DFT results

HSE12s+SOC run on ScPdCuSn [F-43m, #216] finished: mean atomic volume = 17.0 A^3/atom
r²SCAN+SOC run on AlAg [Pmmn, #59] finished: mean atomic volume = 16.3 A^3/atom; vs experiment: AlAg (R-3m): volume = 17.18 Å³/atom (diffraction)